First-principles data

Formula & Space group & System & Method & Result & experiment \\
\hline
tetragonal SrPt2Sb2 & P4/nmm & - & r2SCAN meta-GGA & lattice constant a 4.720 Å; c 10.51 Å; density 10.23 g/cm^3; average nearest-neighbor distance ⟨d_NN⟩ 2.826 Å; mean bond length at the Sr site for 18-fold coordination 3.603 Å & a = 4.603, c = 10.565 Å (CaBe2Ge2 type) \\
hexagonal ZrPdGa & P6_3/mmc & - & r2SCAN meta-GGA & lattice constant a 4.512 Å; c 5.785 Å; density 8.708 g/cm^3; average nearest-neighbor distance ⟨d_NN⟩ 2.701 Å; mean bond length at the Pd site for 11-fold coordination 2.861 Å & - \\
InGaSSe2 & - & freestanding sheet, 2L, parallel, top-layer Se over bottom-layer In & r2SCAN+D3(BJ) & lattice constant a 3.878 Å; average nearest-neighbor distance ⟨d_NN⟩ 2.429 Å; thickness d from the bottommost to the topmost atom 15.70 Å; interlayer separation d (center to center) 9.437 Å & - \\
trigonal YHf2N3 & P-3m1 & - & r2SCAN meta-GGA & lattice constant a 3.256 Å; c 8.073 Å; density 10.93 g/cm^3; average nearest-neighbor distance ⟨d_NN⟩ 2.273 Å; mean bond length at the N site for 6-fold coordination 2.314 Å & - \\
YNi2Ge2 & P4/nmm & - & r2SCAN meta-GGA & lattice constant a 4.053 Å; c 9.590 Å; density 7.413 g/cm^3; average nearest-neighbor distance ⟨d_NN⟩ 2.502 Å; mean bond length at the Ge site for 4-fold coordination 2.364 Å & - \\
CsCN & R3m & - & HSE06 hybrid DFT & lattice constant a 5.868 Å; c 7.894 Å; density 3.363 g/cm^3; average nearest-neighbor distance ⟨d_NN⟩ 1.867 Å; mean bond length at the Cs site for 8-fold coordination 3.441 Å & CsCN (Pm-3m): density = 3.34 g/cm³ \\
cubic perovskite SrNbO3 & Pm-3m & - & r2SCAN meta-GGA & lattice constant a 4.038 Å; density 5.764 g/cm^3; average nearest-neighbor distance ⟨d_NN⟩ 2.186 Å; mean bond length at the Sr site for 12-fold coordination 2.855 Å & a = 4.02 Å (cubic perovskite) \\
tetragonal CrRh3Zn2 & P4/mmm & - & DFT (PBEsol) & lattice constant a 2.964 Å; c 8.957 Å; density 10.37 g/cm^3; average nearest-neighbor distance ⟨d_NN⟩ 2.556 Å; mean bond length at the Rh site for 8-fold coordination 2.574 Å & - \\